Formula, Space group, System, Functional, Remark, Result, expt.
Al1 Li1 Te2, #122, -, B3LYP, -, formation energy from the elements -1.01 eV/atom, -
Ni12 P7 Y2, #174, -, DFT-r2SCAN, -, volume 12.2 Å^3/atom, -
Be1 Cu3, #123, -, DFT-r2SCAN, -, intermediate-to-maximum principal plasma frequency ratio 1; solar absorptance of a flat surface 17 %; daylight transmittance at a film thickness of 10 nm 42 %; localised surface plasmon Q factor (−ε_1/ε_2) for 633 nm light 3.23; reflectance (633 nm) 88 %; polarised reflectance contrast ΔR at 633 nm 0 points, -
O6 Sc2 Te1, #150, -, DFT-r2SCAN, -, "lattice thermal conductivity along the most conductive direction at 300 K (BTE, r2SCAN) 7.88 W m-1 K-1", -
Be2 Ru1, #194, -, DFT-r2SCAN, -, bulk modulus K 209 GPa, -
Ga3 Ho2 Si1, #191, -, DFT-r2SCAN, -, formation energy from the elements -0.75 eV/atom, -
Ba2 Ir1 O6 Sc1, #225, -, DFT-r2SCAN, -, bulk modulus K 164 GPa, -
rutile-type ZrO2, -, -, DFT-HSE06, without LO-TO splitting, highest Γ-point phonon frequency 786 1/cm, "ZrO2 (monoclinic, P21/c): highest zone-centre phonon 753 cm⁻¹ (powder, Raman spectroscopy)"
Mo1 W1 Zr1, #74, -, "r²SCAN, with independent particles", -, k_film(193 nm) 2.99; thin-film refractive index (n) at λ = 193 nm 1.44; thickness needed to block 193 nm light to OD 3 36 nm, -
Co5 Ge1 Mn6, #47, -, DFT-r2SCAN, -, formation energy from the elements -0.19 eV/atom, -
Ca2 Ge1 N4 Sn1, #31, -, DFT-HSE06, -, calculated bandgap energy 2.10 eV, -
Ga3 Y2, #139, -, DFT-r2SCAN, -, volume 21.5 Å^3/atom, -
Mg1 O5 Sn2, #9, -, DFT-r2SCAN, -, shear modulus 76 GPa; Young's modulus 198 GPa, -
Mo2CoB2, Immm, "(112) surface, no spin", DFT-r2SCAN, -, surface energy per unit area 3.18 J/m², -
C2 Hf4 N1 Zn1, #194, -, DFT-r2SCAN, -, mass density 12.04 g cm⁻³; E_hull (compound itself excluded from the hull) 57 meV atom⁻¹; density of states at the Fermi level 0.36 per eV per atom, -
YAB (YAl3(BO3)4), #155, (31-42) slab, DFT-r2SCAN, -, surface energy per unit area 1.43 J/m², -